formula & symmetry & system & measured & theory & remark & result \\
\hline
InGa2Al2P3Sb2 & Cm & - & - & MACE-MPA-0 (machine-learned potential) & - & Voigt–Reuss–Hill shear modulus 30.21 GPa; Young's modulus (Voigt–Reuss–Hill average) 78.50 GPa; frequency of the highest optical mode at Γ in the computed cell 393.5 cm-1; energy of mixing ΔE$_{mix}$ (reference states: Ga$_{3}$Al$_{2}$P$_{3}$Sb$_{2}$ and In$_{3}$Al$_{2}$P$_{3}$Sb$_{2}$, both in space group Imm2) 10.05 meV/atom; Poisson's ratio (Hill) 0.299; hardness (Vickers, empirical estimate) 4.562 GPa \\
HfRhNiCu & Pmmm, orthorhombic & +0.8% biaxial strain in the (001) plane & - & hybrid DFT (HSE06) & - & density of states within about 0.2 eV of the Fermi energy 0.228 states/eV per atom; mean carrier speed at the Fermi energy 3.516 10⁵ m/s; elastic strain energy 1.537 meV/atom; direction-averaged in-plane stress σ$_{ip}$ (positive for tension) 2.299 GPa \\
LaMnSbO6 & P312 & -3% biaxial strain in the (10-10) plane & - & hybrid DFT (HSE06) & - & c 5.059 Å; density ρ 6.000 g/cc; mean nearest-neighbour (NN) spacing 1.948 Å; smallest first-neighbour distance of lanthanum 2.379 Å; distance from lanthanum to the furthest atom in its first coordination sphere 2.445 Å; out-of-plane strain normal to (10$\bar{1}$0) 2.582 % \\
Hf$_{2}$O & Pnnm, orthorhombic & - & - & SevenNet-0 (machine-learned potential) & - & average volume per atom 15.6 A^3/atom \\
BaTiNb$_{2}$O$_{8}$ & P$\bar{3}$m1, trigonal & +3% uniaxial strain along [11-20], other dimensions held & - & hybrid DFT (HSE06) & - & theoretical lowest direct bandgap 4.470 eV \\
TiPt$_{2}$Se$_{4}$Te$_{2}$ & P$\bar{3}$m1, trigonal & +2% uniaxial strain along [11-20] & - & r2SCAN+rVV10 & - & density of states within about 0.2 eV of the Fermi energy 0.304 states/eV per atom; DOS spin polarization near E$_{F}$ 66.24 %; maximum spin magnetic moment on a single atom 0.321 μB \\
W$_{2}$IrCo & P4/mmm, tetragonal & on the lattice of W2IrRh & - & DFT (LDA) & - & density of states within about 0.2 eV of the Fermi energy 0.655 states/eV per atom; mean carrier speed at the Fermi energy 4.787 10⁵ m/s \\
MoZr$_{2}$TiN$_{4}$ & Pmm2, orthorhombic & - & - & hybrid DFT (HSE06) & doubtful: it includes the strain energy of another functional's geometry & enthalpy of formation -1.38 eV per atom \\
Mg$_{2}$YFe$_{2}$ & I4/mmm, tetragonal & - & - & MS0 & - & average volume per atom 19.6 A^3/atom \\
NiCu2Sn & Amm2 & - & - & PBEsol+DMFT & - & highest long-lived on-site d-electron moment in the paramagnetic (PM) phase 0.072 μB; max. d-shell μ$_{inst}$ 0.952 μB; quasi-particle mass in units of the bare band mass 1.225 \\
Cd$_{3}$HgS$_{2}$Se$_{2}$ & R3m, rhombohedral & - & - & PET-MAD-S 1.6 (machine-learned potential) & - & lowest zone-center optical phonon frequency (negative if imaginary) 21.53 cm-1 \\
Ru4PtAl5 & P4/mmm & on the lattice of Co4PtAl5 & - & MACE-MPA-0 (machine-learned potential) & - & lowest zone-center optical phonon frequency (negative if imaginary) 84.92 cm-1 \\
AlB2-type MgB$_{2}$ & - & - & formation enthalpy -51.5 kJ/mol, or -0.178 eV/atom (calorimetry) & RPA@r2SCAN & - & enthalpy of formation -0.18 eV per atom \\
BaHOAt & C2/m & - & - & PET-MAD-S 1.6 (machine-learned potential) & - & Voigt–Reuss–Hill shear modulus 5.70 GPa; Young's modulus (Voigt–Reuss–Hill average) 15.11 GPa; frequency of the highest optical mode at Γ in the computed cell 3718 cm-1; Poisson's ratio (Hill) 0.326; polycrystalline P-wave velocity 2.078 km s⁻¹; speed of sound (shear waves, polycrystal) 1.055 km s⁻¹ \\
Sc4CB & P2/m & - & - & DFT (r2SCAN) & - & average volume per atom 19.1 A^3/atom \\
V2Pt3Pd & Pmm2 & - & - & hybrid DFT (HSE06) & - & density of states within about 0.4 eV of the Fermi energy 0.519 states/eV per atom \\
BaY2S2Se2 & Cccm & - & - & r2SCAN0 & - & theoretical lowest direct bandgap 4.204 eV \\
InAsO$_{4}$ & C222$_{1}$, orthorhombic & - & - & DFT (r2SCAN) & doubtful & harmonic mean of the directional hole effective masses 4.893 m0 \\
Mo2MnVPt4 & Cmmm, orthorhombic & lattice fixed to that of Ta2MnVPt4 & - & DFT (r2SCAN) & doubtful & theoretical VBM–CBM gap 0.00 eV \\
RhGaS & Pmn2$_{1}$, orthorhombic & -2% uniaxial strain along [010] & - & PET-MAD-S 1.6 (machine-learned potential) & - & lowest zone-center optical phonon frequency (negative if imaginary) 88.36 cm-1 \\
CuBaF$_{3}$ & Pm$\bar{3}$m, cubic & - & - & MS2 & - & density of states within about 0.2 eV of the Fermi energy 0.208 states/eV per atom \\
MoGaAs & P4/nmm & - & - & PBEsol+DMFT & - & highest long-lived on-site d-electron moment in the paramagnetic (PM) phase 0.000 μB; max. d-shell μ$_{inst}$ 1.708 μB; quasi-particle mass in units of the bare band mass 1.075 \\
Ge$_{4}$SnTe$_{5}$ & R$\bar{3}$m, rhombohedral & - & - & PET-MAD-S 1.6 (machine-learned potential) & - & second-order elastic constant C$_{44}$ 49.86 GPa; Poisson's ratio (Hill) 0.217; polycrystalline P-wave velocity 3.747 km s⁻¹; speed of sound (shear waves, polycrystal) 2.253 km s⁻¹; Debye temperature (elastic) 245.0 K \\
Mg$_{3}$MoP$_{4}$ & Pmn2$_{1}$, orthorhombic & -1% uniaxial strain along [100] & - & hybrid DFT (HSE06) & - & distance from magnesium to the furthest atom in its first coordination sphere 2.588 Å; mean strain normal to the load axis 0.386 % \\
SrLaAgSe$_{3}$ & Cmcm, orthorhombic & - & - & SevenNet-0 (machine-learned potential) & without LO-TO splitting & maximum zone-center phonon frequency (no LO-TO splitting) 157 cm-1 \\
Sn7Si & R3m & - & - & DFT-PBEsol & - & density of states within about 0.2 eV of the Fermi energy 0.080 states/eV per atom \\
K$_{4}$ZnSb$_{2}$ & R$\bar{3}$m, rhombohedral & +1% biaxial strain in the (10-10) plane & - & r2SCAN+D4 & - & elastic strain energy 0.858 meV/atom; direction-averaged in-plane stress σ$_{ip}$ (positive for tension) 0.320 GPa \\
SiO$_{2}$ & C222$_{1}$, orthorhombic & at 6 GPa & SiO2 (amorphous) at ambient pressure: transverse speed of sound 3764 m/s (293 K, fused silica), Debye temperature 491 K (298 K, from elastic constants, from room-temperature elastic data); SiO2 (phase not stated) at ambient pressure: longitudinal speed of sound 5.9 km/s (ceramic, density 2.63 g/cm3, plate impact tests) & DFT (r2SCAN) & doubtful: two programs disagree under PBEsol & polycrystalline P-wave velocity 5.625 km s⁻¹; speed of sound (shear waves, polycrystal) 3.007 km s⁻¹; Debye temperature (elastic) 432.4 K \\
CsK$_{2}$As & Fm$\bar{3}$m, cubic & - & - & DFT-PBEsol & - & average volume per atom 34.5 A^3/atom \\
CaSrF$_{2}$ & R$\bar{3}$m, rhombohedral & - & - & DFT-PBEsol & - & density of states within about 0.2 eV of the Fermi energy 0.475 states/eV per atom; mean carrier speed at the Fermi energy 2.514 10⁵ m/s; Voigt–Reuss–Hill shear modulus 18.94 GPa; Young's modulus (Voigt–Reuss–Hill average) 49.55 GPa; second-order elastic constant C$_{11}$ 66.84 GPa; second-order elastic constant C$_{12}$ 33.47 GPa \\
NdFeSi$_{3}$ & Fmm2, orthorhombic & - & - & PET-OMat-S (machine-learned potential) & - & average volume per atom 16.6 A^3/atom \\
MoRuRhSi & I4/mmm, tetragonal & - & - & r2SCAN+SOC & - & density of states within about 0.4 eV of the Fermi energy 0.383 states/eV per atom \\